Relaxed structures from a DFT study of Ru on Hf's site in HfS2 (P-3m1)

They can include metastable forms and reference structures, such as a clean host or a free molecule. Learned potentials proposed many of the starting structures, and made any amorphous part.

A periodic cell (Hf17RuS36, charge +2, net moment 2 μB), relaxed in DD-RSH-CAM with forces of up to 0.11 eV/Å left:
54
Lattice="10.8913 0 0 5.4457 9.4321 0 0 0 11.7602" pbc="T T T"
Hf 3.635 0.013 0.004
Hf 7.278 0.015 -0.001
Hf 10.9 6.287 0.021
Ru 0.015 0.014 0.136
Hf 5.452 3.144 0.058
S 10.898 1.966 1.431
S 9.072 5.232 1.441
S 12.729 5.236 1.443
S 7.159 8.448 1.432
S 10.903 8.397 1.444
S 14.638 8.447 1.426
S 3.623 2.091 1.461
S 7.287 2.09 1.455
S 5.454 5.258 1.453
S 1.807 1.042 4.42
S 9.079 1.042 4.418
S 5.444 1.052 4.424
S 3.632 4.19 4.425
S 7.254 4.189 4.423
S 10.889 4.18 4.407
S 5.442 7.341 4.417
S 9.064 7.339 4.41
S 12.715 7.34 4.409
Hf 10.889 6.287 5.837
Hf 3.63 0 5.86
Hf 7.257 0.001 5.859
Hf 5.443 3.144 5.872
Hf 9.07 3.143 5.858
Hf 12.705 3.144 5.86
Hf 3.63 6.286 5.86
Hf 7.254 6.284 5.859
Hf 16.332 9.428 5.87
S 3.622 2.093 7.304
S 7.261 2.093 7.304
S 10.887 2.096 7.297
S 5.441 5.245 7.309
S 9.077 5.244 7.288
S 12.698 5.245 7.29
S 7.26 8.382 7.298
S 10.889 8.376 7.29
S 14.514 8.382 7.3
S 5.452 1.054 10.34
S 3.644 4.186 10.339
S 7.259 4.186 10.336
S 10.905 4.177 10.344
S 9.076 7.348 10.347
S 12.723 7.343 10.344
S 1.689 0.97 10.404
S 9.221 0.974 10.401
S 5.458 7.489 10.4
Hf 9.075 3.138 11.749
Hf 1.833 3.138 11.758
Hf 3.656 6.295 11.755
Hf 7.256 6.293 11.754
